DFT results

Q: What does HSE06@PBE give for the (010) surface of PbSn3O8 (Cmmm) (10.3 Å film)?
A: The computed E_g (direct) is 1.474 eV.

Q: What does rev-vdW-DF2 give for trigonal MoSeTe (#164)?
A: The computed E_g (direct) is 1.229 eV.

Task: estimate the HSE06@PBE result for the (110) surface of β-Y2Si2O7 (C2/m) (10.7 Å film).
Answer: computed E_g (direct) 5.943 eV

Q: What does HSE06@PBE give for the (010) face of orthorhombic GeSiO₄ (#65) (film 12.3 angstroms in thickness)?
A: The computed E_g (direct) is 4.097 eV.

Q: What does GLLB-SC give for a (010) film of CsRbAu₂Se₂ (~11 Å thick, indexed on the ordered crystal's axes, outermost Rb replaced by Ag)?
A: The computed E_g (direct) is 2.398 eV.

Task: estimate the HSE06@PBE result for the (010) face of orthorhombic SiO₂ (#33) (film 14.1 angstroms in thickness).
Answer: computed E_g (direct) 5.742 eV
In the lab, bulk SiO2 (P42/mnm) shows an optical gap of 8.75 eV (single crystal, 290 K, optical absorption threshold).

Task: estimate the rVV10 result for a sheet of AuHO2 (Pmn21) (2 layers).
Answer: computed E_g (direct) 1.649 eV

Task: estimate the HSE06 result for a sheet of α-SnS (1L).
Answer: computed E_g (direct) 2.251 eV
Experiment gives bulk SnS (orthorhombic layered, Pnma) a smallest direct gap of 1.33 eV (single crystal, 300 K, spectroscopic ellipsometry).

Q: What does LDA give for the (11-20) face of layered hexagonal AlN (film 9.9 angstroms in thickness)?
A: The computed E_g (direct) is 1.998 eV.
As measured, AlN (F-43m) has a smallest direct gap of 5.93 eV (film, spectroscopic ellipsometry).

Task: estimate the PBEsol result for the (11-20) face of trigonal Mg₂SSe (#156) (film 10.4 angstroms in thickness).
Answer: computed E_g (direct) 2.942 eV

Q: What does LAK give for the (10-10) face of wurtzite AlSb (#186) (film 15.0 angstroms in thickness)?
A: The computed E_g (direct) is 1.505 eV.
When bulk AlSb (F-43m) is measured, the smallest direct gap is 2.3 eV (300 K).

Task: estimate the PBE0@PBE result for the (110) face of monoclinic Pb₆S₃SeTe₂ (#10) (film 7.6 angstroms in thickness).
Answer: computed E_g (direct) 1.984 eV